First-principles data

GGA-PBE gives VScGe4 (No. 22) (+0.5% biaxial strain in the (010) plane) a volume of 16.7 Å³ per atom.

GGA-PBEsol gives NiFe3Si (No. 198) a calculated band gap of 0.00 eV.

MACE-MPA-0 (machine-learned potential) gives GdLaRu4Si4 (Cmmm) a lowest optical phonon at the zone centre (negative if imaginary) of 82.62 cm⁻¹.

GGA-PBE predicts that ReMoS3Te (No. 156) has a net moment of 0.00 μB per atom.

MACE-MPA-0 (machine-learned potential) gives cattierite (CoS2) (at 3 GPa) a volume of 13.3 Å³ per atom. Experimentally, CoS2 (Pa-3) at ambient pressure has a volume of 14.16 Å³/atom (295 K, diffraction).

PBE0 gives ZrSnSe4 (P-3m1) a calculated smallest direct gap of 2.386 eV.

SevenNet-0 (machine-learned potential) predicts that GaIn2SbAs2 (No. 44) has an energy of formation of -0.21 eV per atom.

HSE06@PBE predicts that GeSnO2 (No. 11) has a calculated band gap of 1.14 eV.

SevenNet-l3i5 (machine-learned potential) gives ZrSiC2 (No. 123) (remark: doubtful: it relaxed to a cell whose proportions differ from the given one's by over 8%) a volume of 11.6 Å³ per atom.

LAK gives VMg4N4 (No. 215) (+1.2% biaxial strain in the (110) plane) a density of states within about 0.2 eV of the Fermi level of 0.261 states/eV per atom, a spin polarisation near the Fermi level of 100 % and a largest spin moment on one atom of 1.109 μB.

PBE+D3(BJ) gives 2H-WSe2 (-3% uniaxial strain along [0001]) a lowest optical phonon at the zone centre (negative if imaginary) of 32.64 cm⁻¹, a mean electronic relative permittivity of 13.85 and a long-wavelength refractive index (mean over directions) of 3.721. Measurements on unstrained WSe2 (P63/mmc) find a refractive index of 4.5 (at 589 nm, only one index listed).

EAM (force field) gives Fe2CoNi (P4/mmm) an elastic constant C44 of 97.13 GPa.

DFT-LDA predicts that NiMo (No. 123) (+0.8% biaxial strain in the (001) plane) (remark: without LO-TO splitting) has a top optical phonon of 246 cm⁻¹.

MACE-MPA-0 (machine-learned potential) gives HfSiO4 (P21) (-2% biaxial strain in the (001) plane) an energy relative to the unstrained cell of 0.505 meV/atom and a mean in-plane stress, positive in tension of -0.359 GPa.

GGA-PBE gives SnSiO4 (P21) (on the lattice of GeSiO4) (remark: doubtful) a hole mass (harmonic mean over directions) of 2.889 m_e.

r2SCAN meta-GGA gives Mn2ScSb2 (No. 164) a net moment of 0.00 μB per atom.